First-principles data

AlHfTaO6 in P42nm | PBEsol | ε(0): 26.7
BeZn3Se3Te in P3m1 | LDA | calculated bandgap: 0.51 eV
MoCu4 in I4/m | r2SCAN | enthalpy of formation: 0.32 eV/atom
MoMn2Al in Fm-3m, -3% biaxial strain in the (001) plane | LAK (remark: doubtful) | atomic volume: 15.1 Å³ per atom
Hf4AsC2S in P-6m2, at the lattice parameters of Hf4AuC2S | r2SCAN | phonon contribution to the basal-plane electrical resistivity at 300 K: 24.48 uOhm cm | phonon-limited resistivity along the c axis at 300 K: 51.45 uOhm cm | EPC constant λ: 0.358 | electronic mean free path ℓ at 300 K: 8.295 nm
MgCd2HgTe4 in P-42m | LAK | energy of mixing ΔE_mix (reference states: MgCd3Te4 and MgHg3Te4, both in space group P-43m): 1.478 meV atom⁻¹
Heusler MnFe2Ga | HSEsol (remark: not the ground state; doubtful; without LO-TO splitting) | highest-frequency Γ mode without LO–TO splitting: 208 cm⁻¹
zinc-blende ZnTe | HSE06 | calculated minimum direct energy gap: 2.232 eV; vs lab value: band gap = 2.26 eV